First-principles data

When the (010) surface of YAsS in Pnma (3.8 Å film) is calculated with DFT-LDA, the calculated E_gap is 0.32 eV.
When RbLiH2Br4 in I222 is calculated with TASK, the calculated E_gap is 7.06 eV.
In the lab, SnSSe (alloy, P-3m1) shows a band gap of 1.59 eV (nanostructure, diffuse reflectance). When the (110) surface of SnSSe in F-43m (9.4 Å film) is calculated with HISS, the calculated E_gap is 1.65 eV.
We ran DFT (PBEsol) on a (110) slab of TiLiSi2O6 in C2/c, monoclinic (12.6 Å thick layer) and found that its calculated E_gap is 0.00 eV.
We ran BEEF-vdW on a (010) slab of Sn2AgAu in P21/m, monoclinic (6.5 Å thick layer) and found that its calculated E_gap is 0.00 eV.
When Pd4RhCa5 in P4/mmm, tetragonal is calculated with DFT (PBEsol), the calculated E_gap is 0.00 eV.
Experimentally, bulk BaTa2O6 (orthorhombic) has a band gap of 4.1 eV. We ran DFT-LDA on a (010) slab of barium metatantalate in C2/m, monoclinic (7.8 Å thick layer) and found that its calculated E_gap is 3.67 eV.
When a (010) slab of NaO2Br in P21/c, monoclinic (17.0 Å thick layer) is calculated with HISS, the calculated E_gap is 4.49 eV.
We ran HSE06 hybrid DFT on Ni2RhPdAsP in P4mm, tetragonal and found that its calculated E_gap is 0.00 eV.
When Ta2Ru5Rh in Amm2 is calculated with HSE06 hybrid DFT, the calculated E_gap is 0.00 eV.
When a (100) slab of In2PtRhBa in P4/nmm, tetragonal (7.0 Å thick layer) is calculated with HSE06 hybrid DFT, the calculated E_gap is 0.00 eV.
We ran DFT (PBEsol) on the (11-20) surface of SrSn2As2 in R-3m (6.3 Å film) and found that its calculated E_gap is 0.67 eV.